Calculated properties

PET-OMat-S (machine-learned potential) predicts that Ca2Mg3Ir (P63/mmc) has a volume of 24 Å³/atom. DFT (LDA) gives the (100) surface of beta-WB (Cmcm) (6.3 Å film) (remark: doubtful: it includes the strain energy of another functional's geometry) a surface energy of 4.4 J/m2. DFT-r2SCAN predicts that tetragonal LaCo2B2 (I4/mmm) has a calculated band gap of 0.0 eV. In experiments on LaCo2B2 (I4/mmm), the band gap is 0 eV (metallic, no gap). CAM-B3LYP predicts that a copper-on-cobalt substitution (site 2 of 2) in monoclinic Co3Se4O10Cl2 (C2/m) (1 in 6) has a calculated gap between filled and empty levels of 6.196 eV, a net spin moment of the cell of 16 μB and a largest spin moment on one atom of 2.710 μB. DFT-r2SCAN predicts that a zinc-on-indium substitution in tetragonal AgInTe2 (silver indium ditelluride) (I-42d) (1 in 8) (remark: doubtful) has a substitution energy of 0.5 eV. r2SCAN+rVV10 gives a titanium-on-niobium substitution in trigonal NbW3Mo2C3 (P3m1) (1 in 4) a density of states within about 0.4 eV of the Fermi level of 0.411 states/eV per atom. DFT-r2SCAN gives a rhenium-on-tungsten substitution in ReO3-type tungstia (11.1% Re) (remark: doubtful: the cells may differ in a second way, such as a distortion that only some of them made, so their differences needn't come from the stated change) a calculated widest gap near the Fermi level of 0.935 eV. As measured, undoped WO3 (phase not stated) has a band gap of 2.8 eV (indirect, approximate). HSE06+D3(BJ) gives a tin-on-bismuth substitution (site 2 of 2) in rhombohedral Bi3Se4 (R-3m) (1 in 12) a density of states within about 0.4 eV of the Fermi level of 0.285 states/eV per atom.